r2SCAN gives Cd2Sn4Se5Te [P3m1] a density of 6.324 g/cm³, a mean distance to the nearest neighbour of 2.940 Å, a lattice constant a of 4.245 Å, a lattice constant c of 20.56 Å and a mean distance from the Cd site to its 6 nearest neighbours of 2.924 Å. PBEsol predicts that Cs2RbAlF6 [No. 148] (constrained to the Cs2RbRhF6 lattice) has a lowest optical phonon at the zone centre (negative if imaginary) of 33.21 cm⁻¹, a mean electronic relative permittivity of 2.224, a long-wavelength refractive index (mean over directions) of 1.491 and a birefringence (extraordinary less ordinary index) of 0.001. LDA gives ScRhCuSi2 [No. 22] a density of states within about 0.4 eV of the Fermi level of 0.580 states/eV per atom. r2SCAN predicts that Nb2CSb [No. 166] has a density of 8.189 g/cm³, a mean distance to the nearest neighbour of 2.402 Å, a lattice constant a of 3.347 Å, a lattice constant c of 20.04 Å and a mean distance from the Nb site to its 3 nearest neighbours of 2.209 Å. LDA gives Ga2TeS [R3m] (remark: without LO-TO splitting) a highest zone-center phonon frequency of 201 cm⁻¹. QSGW predicts that H [Pa-3] has a computed smallest direct gap of 16.99 eV. Experimentally, H2 (solid, P63/mmc) has a band gap of 15.0 eV (solid molecular hydrogen). PBEsol gives K3HCl2 [P-3m1] (+1.5% uniaxial strain along [11-20]) an energy relative to the unstrained cell of 0.378 meV/atom and a uniaxial stress, positive in tension of 0.289 GPa. MACE-MPA-0 (machine-learned potential) predicts that Ga3B4P7 [No. 119] (-3% biaxial (100) strain at constant perpendicular cell length) has a lowest optical phonon at the zone centre (negative if imaginary) of 72.31 cm⁻¹. PBEsol predicts that Ag3AsSe4 [No. 215] (-2.4% biaxial (111) strain at constant perpendicular cell length) (remark: doubtful) has a density of states within about 0.2 eV of the Fermi level of 0.438 states/eV per atom. HSE06 gives Ti5W3 [No. 123] a computed band gap of 0.00 eV. HSE06 predicts that In4AlPAs4 [No. 160] has a computed smallest direct gap of 0.940 eV. HSE06 gives ZnAlBSe4 [No. 82] a computed smallest direct gap of 3.278 eV. r2SCAN gives Ta2Mo4C3N3 [No. 156] a formation energy of -0.45 eV per atom. HSE12s gives Cd2Hg3S3Se2 [No. 44] (-2.4% equibiaxial strain in (001)) a computed smallest direct gap of 0.777 eV, an energy relative to the unstrained cell of 4.989 meV/atom and a mean in-plane stress, positive in tension of -1.246 GPa. PBEsol gives RuGe2 [No. 140] a volume of 15.3 Å³ per atom. r2SCAN gives Rb2Li2PtO4 [C2/m] a lowest optical phonon at the zone centre (negative if imaginary) of 65.68 cm⁻¹, a mean electronic relative permittivity of 4.294 and a long-wavelength refractive index (mean over directions) of 2.072. optB88-vdW gives Sb2SnSe5 [P1] a volume of 34.3 Å³ per atom. evGW0@r²SCAN gives KB3S5 [No. 1] (+2.4% [010] uniaxial strain) a computed band gap of 4.72 eV. r2SCAN gives TaNO [C2/m] (-1.5% uniaxial strain along [001]) an energy relative to the unstrained cell of 2.843 meV/atom and a uniaxial stress, positive in tension of -4.426 GPa. optB88-vdW gives beta-NiAl (-2% [110] uniaxial strain) (remark: without LO-TO splitting) a highest zone-center phonon frequency of 296 cm⁻¹. PET-OMAD-S (machine-learned potential) gives Si2CSn [No. 42] a shear modulus (Hill average) of 49.54 GPa, a Young's modulus (Hill average) of 127.8 GPa, a Poisson's ratio (Hill average) of 0.290, a longitudinal speed of sound in a polycrystal of 6.315 km/s, a transverse speed of sound in a polycrystal of 3.434 km/s and an elastic Debye temperature of 431.5 K. SevenNet-0 (machine-learned potential) predicts that MoPd3 [No. 139] has a lowest optical phonon at the zone centre (negative if imaginary) of 78.95 cm⁻¹. SevenNet-0+D3(BJ) (machine-learned potential) gives Y4S3O4 [Amm2] a volume of 16.8 Å³ per atom. HSE06+D3(BJ) predicts that AsSeI [P21/m] has a volume of 28.3 Å³ per atom. When AsSeI (P21/c) is measured, the volume is 30.09 Å³/atom (diffraction).